Calculated properties

Task: estimate the SevenNet-0 (machine-learned potential) result for LuLa3O6 in R-3, rhombohedral.
Answer: G_VRH 41.27 GPa, Hill Young's modulus EH 110.8 GPa, elastic stiffness constant C11 190.8 GPa, elastic stiffness constant C12 85.83 GPa, elastic stiffness constant C13 94.03 GPa and elastic stiffness constant C33 139.0 GPa

Task: estimate the SevenNet-0 (machine-learned potential) result for LuYMgO4 in I4mm, tetragonal (remark: without LO-TO splitting).
Answer: ω_max(Γ) 828 cm-1

Task: estimate the DFT (PBEsol) result for GaAl4As5 in R3m (-1.2% uniaxial strain along [0001]).
Answer: calculated energy band gap 1.14 eV

Q: What does MACE-MPA-0 (machine-learned potential) give for calcite-type vanadium borate?
A: The elastic stiffness constant C44 is 62.60 GPa, the Poisson's ratio νH in the Hill approximation is 0.331, the longitudinal wave velocity of the polycrystalline aggregate is 8.668 km/s, the transverse acoustic velocity vT in polycrystalline form is 4.359 km/s and the elastic Debye temperature θD is 690.5 K.

Task: estimate the DFT (PBE) result for alpha-titanium in P63/mmc, hexagonal (remark: without LO-TO splitting).
Answer: ω_max(Γ) 180 cm-1

Q: What does DFT (PBE) give for hexagonal CsMgCl3 in P63/mmc (+1% biaxial strain in the (0001) plane)?
A: The cell parameter a is 7.521 angstrom, the c is 6.250 angstrom, the D_calc is 2.859 g/cm3, the average nearest-neighbor distance ⟨dNN⟩ is 2.769 angstrom, the minimum first-shell coordination distance d_min of Mg is 2.520 angstrom and the longest Mg bond length in the first coordination shell is 2.520 angstrom.
When unstrained CsMgCl3 (P63/mmc) is measured, a = 7.26, c = 6.18 Å (single crystal, single-crystal X-ray diffraction). When unstrained CsMgCl3 (hexagonal, CsNiCl3 type, P63/mmc) is measured, the density is 3.07 g/cm³ (single crystal, directly measured density).

Q: What does DFT (PBE) give for SiGe7 in Pmm2?
A: The lowest q = 0 optical phonon frequency ν_opt (minus sign if imaginary) is 73.32 cm-1.

Q: What does DFT (PBEsol) give for ordered In0.5Al0.5Sb in R3m, rhombohedral (+0.75% biaxial strain in the (0001) plane)?
A: The ε⊥ (normal to the (0001) plane) is -0.441 %.

Task: estimate the PBEsol+U result for NaFeO2 in C2/m (+1% biaxial strain in the (001) plane).
Answer: maximum site-projected spin moment 4.135 μ_B
As measured, unstrained NaFeO2 (β, Pna21) has an ordered moment of 4.2 μB (for Fe, 290 K).

Task: estimate the DFT (PBE) result for LiFeH4 in Cmmm.
Answer: heat of formation 0.07 eV/atom

Q: What does DFT-LDA give for ordered GeS0.25Se0.75 in Pm, monoclinic (at 3 GPa) (remark: doubtful)?
A: The directionally averaged hole effective mass (harmonic mean) is 0.407 m_0.

Task: estimate the DFT (PBEsol) result for RuY3 in Pnma, orthorhombic.
Answer: longest Y bond length in the first coordination shell 2.919 angstrom

Task: estimate the PET-MAD-S 1.6 (machine-learned potential) result for alpha-zirconium in P63/mmc, hexagonal (-1.2% biaxial strain in the (0001) plane).
Answer: volume per atom 23.2 Å3/atom
In experiments on unstrained Zr (P63/mmc), the volume is 23.28 Å³/atom (diffraction).

Task: estimate the DFT (PBEsol) result for LaNbO4 in P2/c (on the lattice of YNbO4).
Answer: G_VRH 70.90 GPa, Hill Young's modulus EH 192.2 GPa, Poisson's ratio νH in the Hill approximation 0.356, longitudinal wave velocity of the polycrystalline aggregate 6.819 km/s and transverse acoustic velocity vT in polycrystalline form 3.227 km/s

Task: estimate the PET-OMAD-S (machine-learned potential) result for Ga2Al3N4As in R3m.
Answer: volume per atom 12.7 Å3/atom

Task: estimate the PET-OMat-S (machine-learned potential) result for Ga3Ni12Hf in P4/mmm, tetragonal (+2% biaxial strain in the (001) plane).
Answer: ΔE vs. the undeformed cell 5.275 meV per atom and avg. in-plane stress (+ = tension) 3.378 GPa